{"formula": "CaSiN2", "sg": "Pna21", "xc": "r2SCAN+rVV10", "magnetic moment [μB per atom]": 0.00}
{"formula": "Li₂ZnGa", "sg": "#216", "xc": "PBEsol with the coupling to phonons", "Sommerfeld coefficient γ [mJ/(mol K²)]": 2.95}
{"formula": "Zr2Be2SiB", "sg": "Pmmn", "xc": "phonons alone in r2SCAN, at 300 K", "mean free path of electrons at 300 K in r2SCAN [nm]": 11.6}
{"formula": "SrO", "sg": "#194", "expt.": "SrO (Fm-3m): volume 17.18 Å³/atom (diffraction)", "xc": "DFT (r2SCAN)", "volume [Å³ per atom]": 17.1}